Calculated properties

| compound | symmetry | case | theory | result | observed |
|---|---|---|---|---|---|
| La2LuAlO6 | C2/m | - | r2SCAN | E<sub>form</sub> -3.64 eV atom⁻¹ | - |
| ISTl<sub>3</sub> | #129 | - | rev-vdW-DF2 | volume 36.0 Å³/atom | - |
| CdF2 | P-62m | - | HSE06 | calculated minimum direct band gap 5.06 eV; crystallographic density D<sub>x</sub> 6.92 g/cm³; energy relative to the most stable decomposition products 68 meV/atom | CdF2 (Fm-3m): smallest direct gap 8.7 eV, density 6.33 g/cm³ (298 K) |
| GdNbO<sub>6</sub>Sr<sub>2</sub> | #14 | - | r2SCAN | volume 14.3 Å³/atom | - |
| Sr3V2Re2O12 | P4mm | - | r²SCAN+U | volume 12.2 Å³/atom | - |
| BrGdH | #166 | - | r²SCAN+rVV10 | E<sub>form</sub> -1.42 eV atom⁻¹ | - |
| BNiO<sub>3</sub> | #148 | compare: mixture | PBEsol | volume V from the PBE functional revised for solids (PBEsol) 8.11 Å³/atom; PBEsol formation enthalpy ΔH<sub>f</sub> at 0 K -1.560 eV atom⁻¹; PBEsol max. site moment 1.23 Bohr magnetons | - |
| MgRbSb | #129 | - | HSE06 | calculated minimum direct band gap 1.69 eV | - |
| Na2GeVO5 | P4/nmm | - | r²SCAN+U | volume 12.4 Å³/atom | - |
| CrF<sub>4</sub>Sr | #148 | - | the learned potential PET-OMATPES, at its own relaxed structure and not DFT's | equilibrium volume predicted by a machine-learned interatomic potential 17.04 Å³/atom; ML-potential energy of formation for structures optimised with the same potential -3.422 eV atom⁻¹; MLIP energy above competing phases (MLIP-relaxed structures) 121 meV/atom | CrF4Sr (I4/mcm): volume 14.64 Å³/atom (diffraction) |
| KYF4 | Cmcm | - | r2SCAN | G-modulus 18 GPa; Young modulus 45 GPa | - |
| Mn5Si3 | P63/mcm | - | PBEsol | volume 11.0 Å³/atom | volume 12.44 Å³/atom (diffraction) |